Calculated properties

PET-OMat-S (machine-learned potential) gives SnAu9 (C2/m, no. 12) (remark: without LO-TO splitting) a highest optical phonon frequency at Γ of 126 1/cm.
rVV10 gives SnZnSe2 (P63mc) (remark: without LO-TO splitting) a highest optical phonon frequency at Γ of 226 1/cm.
PET-OMat-S (machine-learned potential) predicts that Au4Mn3 (I4/mmm, no. 139) (remark: not the ground state; without LO-TO splitting) has a highest optical phonon frequency at Γ of 204 1/cm.
rVV10 predicts that AgCoCl3 (Cmc21) (remark: not the ground state; without LO-TO splitting) has a highest optical phonon frequency at Γ of 314 1/cm.
MACE-MPA-0 (machine-learned potential) gives Sr2Zn2GeSn (P-6m2, no. 187) (remark: without LO-TO splitting) a highest optical phonon frequency at Γ of 195 1/cm.
PET-MAD-S 1.6 (machine-learned potential) predicts that Ra2TeH2 (I4/mmm, no. 139) (remark: without LO-TO splitting) has a highest optical phonon frequency at Γ of 717 1/cm.
PET-OMat-S (machine-learned potential) predicts that Ga4InP5 (R3m, no. 160) (remark: without LO-TO splitting) has a highest optical phonon frequency at Γ of 372 1/cm.
MEAM (force field) gives Al2Fe3 (Fdd2, no. 43) (remark: without LO-TO splitting) a highest optical phonon frequency at Γ of 332 1/cm.
GGA-PBEsol predicts that CdHg4Te5 (Imm2) (remark: without LO-TO splitting) has a highest optical phonon frequency at Γ of 147 1/cm. In the lab, Hg0.8Cd0.2Te (alloy, F-43m) shows a highest zone-centre phonon of 151.5 cm⁻¹ (film, 300 K, far-infrared reflectivity).
PET-OMat-S (machine-learned potential) predicts that Ni3Ge4 (C2/m) (remark: without LO-TO splitting) has a highest optical phonon frequency at Γ of 292 1/cm.
MACE-MPA-0 (machine-learned potential) gives RbNaCdO2 (C2/c) (remark: without LO-TO splitting) a highest optical phonon frequency at Γ of 434 1/cm.
MACE-MPA-0 (machine-learned potential) gives Mg2Ni3In (P63/mmc) (remark: without LO-TO splitting) a highest optical phonon frequency at Γ of 271 1/cm.